First-principles data

MgIn2S4 (space group Fd-3m) | r²SCAN+rVV10 | V/N: 22.3 A^3/atom; vs expt.: volume = 21.80 Å³/atom (diffraction)
L12 TiIr<sub>3</sub> (space group Pm-3m) | DFT (r2SCAN) | ρ<sub>calc</sub>: 18.17 g/cm3 | energy relative to competing phases: -106 meV per atom | cohesive energy per atom: 7.27 eV per atom | total density of states (TDOS) at E<sub>F</sub>: 0.67 per eV per atom